First-principles data

At the r²SCAN level, Ge5Si11 [Pm] (+0.5% biaxial strain in the (001) plane) shows a cell volume per atom of 21 Å³/atom.
According to r²SCAN, Pb2Cs2Br3I3 [Pmmm] (P = 1 GPa) has a cell volume per atom of 44 Å³/atom.
At the GGA-PBEsol level, GaFeMo [I4mm] (remark: doubtful) shows a cell volume per atom of 13 Å³/atom.
At the GFN1-xTB (tight binding) level, wurtzite SiGe [P63mc] (-1.5% uniaxial strain parallel to [1-100]) shows a cell volume per atom of 23 Å³/atom.
According to r²SCAN, Pb4HgRh [I422] (+1.5% uniaxial strain parallel to [100]) has a cell volume per atom of 26 Å³/atom.
According to SevenNet-l3i5 (machine-learned potential), PdCoGaAl [P4mm] has a cell volume per atom of 13 Å³/atom.
At the rev-vdW-DF2 level, rock-salt GeSe shows a cell volume per atom of 22 Å³/atom. In the lab, GeSe (Pnma) shows a volume of 22.91 Å³/atom (diffraction).
According to r²SCAN, Sn6PAs3 [R-3m] has a cell volume per atom of 30 Å³/atom.
At the GGA-PBE level, Al2CoFeAs2 [R-3m] (under biaxial strain of +1% in the (11-20) plane) shows a cell volume per atom of 15 Å³/atom.
At the GGA-PBE level, Ni4HoSi2 [Pnnm] shows a cell volume per atom of 13 Å³/atom.
At the CHGNet 0.3.0 (machine-learned potential) level, VN [P63mc] (remark: doubtful: it relaxed to a cell whose proportions differ from the given one's by over 8%) shows a cell volume per atom of 11 Å³/atom. Experimentally, VN (Fm-3m) has a volume of 8.77 Å³/atom (diffraction).
At the GGA-PBEsol level, Cd2SrS3 [Cmmm] shows a cell volume per atom of 25 Å³/atom.
At the PET-OMat-S (machine-learned potential) level, Ti2CaPbO6 [P4/mmm] (P = 8 GPa) shows a cell volume per atom of 12 Å³/atom.
At the GGA-PBEsol level, Hg2SeTe [R-3m] shows a cell volume per atom of 25 Å³/atom.
At the PET-OMat-S (machine-learned potential) level, Ni3Co3Fe2 [Pmmm] (-2.4% uniaxial strain parallel to [100]) shows a cell volume per atom of 11 Å³/atom.
At the GGA-PBE level, PdPtMg2 [Fm-3m] (-0.5% uniaxial strain parallel to [111]) shows a cell volume per atom of 16 Å³/atom.
At the LDA level, LiF (P = 10 GPa) shows a cell volume per atom of 7 Å³/atom. As measured, LiF (Fm-3m) at ambient pressure has a volume of 8.17 Å³/atom (diffraction).
At the PET-OMat-S (machine-learned potential) level, Al3PAs2 [Imm2] shows a cell volume per atom of 23 Å³/atom.
According to GGA-PBE, zinc-blende CuCl [F-43m] has a cell volume per atom of 20 Å³/atom. In experiments on it, the volume is 19.90 Å³/atom (diffraction).
At the EAM (force field) level, ReW [Cmmm] (P = 16 GPa) shows a cell volume per atom of 14 Å³/atom.
At the r²SCAN level, HfTaSi2 [P4/mmm] shows a cell volume per atom of 18 Å³/atom.
At the BLYP level, FeBaO3 [Pm-3m] (spin-paired calculation) shows a cell volume per atom of 13 Å³/atom. Experiment gives FeBaO3 (R3m) a volume of 13.08 Å³/atom (293 K, diffraction).
According to GGA-PBEsol, CdNaP [P63mc] has a cell volume per atom of 25 Å³/atom.
At the MACE-MPA-0 (machine-learned potential) level, NbScS4 [I-4m2] (P = 3 GPa) shows a cell volume per atom of 21 Å³/atom.
According to GFN1-xTB (tight binding), fluorite-type CoSi2 [Fm-3m] (under biaxial strain of -0.8% in the (001) plane) has a cell volume per atom of 14 Å³/atom. In the lab, unstrained CoSi2 (Fm-3m) shows a volume of 12.87 Å³/atom (diffraction).
According to PET-MAD-S 1.6 (machine-learned potential), AlBAs2 [R3m] (+3.6% uniaxial strain parallel to [1-100]) has a cell volume per atom of 19 Å³/atom.
According to PET-OMAD-S (machine-learned potential), SnZrHfO6 [P3m1] has a cell volume per atom of 11 Å³/atom.
According to GGA-PBEsol, HfSiO4 [P-3m1] has a cell volume per atom of 22 Å³/atom. Measurements on HfSiO4 (I41/amd) find a volume of 10.73 Å³/atom (diffraction).
At the MACE-MPA-0 (machine-learned potential) level, WTaN2 [Cm] (under biaxial strain of -1.6% in the (001) plane) shows a cell volume per atom of 12 Å³/atom.
According to GGA-PBEsol, Ni2RuCoGe4 [Pm] (-2.4% uniaxial strain parallel to [010]) has a cell volume per atom of 13 Å³/atom.
At the GGA-PBE level, GeSi3 [R3m] (under biaxial strain of +3% in the (0001) plane) shows a cell volume per atom of 22 Å³/atom.
According to PBE+D3, LuLaO3 [P3m1] has a cell volume per atom of 15 Å³/atom.